Simulation summary

Ti4NbW3Cu4 in P-1, no. 2 was studied in MACE-MPA-0 (machine-learned potential), where its volume equals 15 Å³ per atom. Within SevenNet-0 (machine-learned potential), Re3Fe7Ni2Pd2 in P4mm (remark: doubtful: it relaxed to a cell whose proportions differ from the given one's by over 8%) is found to have a volume of 13 Å³ per atom. Experiment gives C26H18Se2 (P-1) at ambient pressure a volume of 11.06 Å³/atom (292 K, diffraction). C26H18Se2 in P-1, no. 2 (at a pressure of 0.5 GPa) was studied in LDA, where its volume equals 9 Å³ per atom. KLaZrSnO6 in I-4, no. 82 ((110) biaxial strain, ε = -2%) was studied in CHGNet 0.3.0 (machine-learned potential), where its volume equals 14 Å³ per atom. Within r²SCAN, YScNb3C4 in Cm, no. 8 ((001) biaxial strain, ε = -1.2%) is found to have a volume of 13 Å³ per atom. C2H2Cl4 in P21/c, no. 14 was studied in r2SCAN+D3(BJ), where its volume equals 18 Å³ per atom. NaInHfF6 in P312 (+2% biaxial strain in the (10-10) plane) was studied in HSE06, where its volume equals 20 Å³ per atom. In experiments on Sr2CoO3Cl (P4/nmm), the volume is 15.57 Å³/atom (diffraction). Within r²SCAN, Sr2CoO3Cl in P4/nmm, no. 129 (NSP calculation) is found to have a volume of 15 Å³ per atom.